Calculated properties

crystal; space group; case; functional; remark; cell volume per atom [Å3/atom]; observed
Cs2MnI6; Fm-3m, No. 225; -; PBEsol; -; 38.9; -
delta-Sb2Te; -; under uniaxial strain of +1.5% in the [11-20] direction; r2SCAN+D3(BJ); -; 31.8; -
Y3Ta2N5O2; I4/mmm, No. 139; -; r2SCAN; -; 13.3; -
In3AlN3Sb; P3m1; -; PBEsol; -; 17.7; -
TlFeSe2; C2/m; -2% uniaxial strain along [010]; r2SCAN; "not the ground state; doubtful"; 24.4; unstrained TlFeSe2 (C2/m): volume 25.75 Å³/atom (diffraction)
F; R-3m, No. 166; external pressure of 4 GPa; LDA; -; 9.9; -
CdAl2O4; P-42m; -; WC; -; 13.2; -
In2CoAu3Sn3; P3m1, No. 156; -; SevenNet-l3i5 (machine-learned potential); "not the ground state; doubtful: it relaxed to a cell whose proportions differ from the given one's by over 8%"; 23.5; -
CS2; Pa-3, No. 205; -; LDA; -; 22.7; -
KNbO3; Amm2, No. 38; external pressure of 5 GPa; HSE06; -; 12.5; KNbO3 (Amm2) at ambient pressure: volume 12.94 Å³/atom (diffraction)
ordered ZrMo1.5W0.5O8; P1, No. 1; (001) plane strained biaxially by -1%; PET-OMAD-S (machine-learned potential); -; 12.7; -
Sc2VAsO8; I-4, No. 82; under uniaxial strain of +1% in the [001] direction; PBEsol; -; 10.4; -
CaInZnSi2; I-4m2, No. 119; -; HISS; -; 21.0; -
TiNiCu4Al2; Pmmm; -1% biaxial strain in the (010) plane; HSE06; -; 12.8; -
Sc4RhCo2Hg; R-3m, No. 166; -; r2SCAN; -; 17.6; -
Sc5PdZn4; P4/mmm, No. 123; -; PET-OMAD-S (machine-learned potential); -; 17.8; -
Hf3ZrO8; I-42m; +1% biaxial strain in the (001) plane; PET-OMAD-S (machine-learned potential); -; 11.1; -
CaFeCoSiGe; P4mm, No. 99; -; MACE-MPA-0 (machine-learned potential); -; 15.8; -
Rh4Ir; R-3m, No. 166; -; PET-OMat-S (machine-learned potential); -; 14.1; -
DyNiAl2; Cmcm, No. 63; -; PBEsol; -; 17.3; -
CaTiIrAl; F-43m, No. 216; -; HSE06; -; 16.7; -
CuAl; Pm-3m, No. 221; -; EAM (force field); -; 11.5; CuAl (C2/m): volume 14.03 Å³/atom (diffraction)
HfSnPt2S8; P2/m, No. 10; -; rVV10; -; 21.2; -
SnTaO3; C2, No. 5; (100) plane strained biaxially by -0.8%; r2SCAN; -; 16.6; unstrained SnTaO3 (Pm-3m): volume 11.68 Å³/atom (diffraction)
TaRuPt4; F-43m, No. 216; -; MS-B86bl; -; 15.8; -
CaPdAl6; P4/mmm, No. 123; -; revTPSS; -; 19.1; -
ordered CsPbI0.75Cl2.25; Pm, No. 6; (100) plane strained biaxially by +2%; r2SCAN; -; 38.1; -
Ba2Fe2O5; P4/mmm, No. 123; spin-parallel state; PBEsol; -; 13.3; -
Ag8Sn2Sb; C2/m; -; MACE-MPA-0 (machine-learned potential); -; 21.1; -
Ta2Re; I4/mmm; -; PBEsol; -; 16.5; -
TiGeO4; Cm, No. 8; -; MACE-MPA-0 (machine-learned potential); -; 11.8; -
CaTiP2O8; C2/m, No. 12; (100) plane strained biaxially by +1.2%; SevenNet-l3i5 (machine-learned potential); -; 12.9; -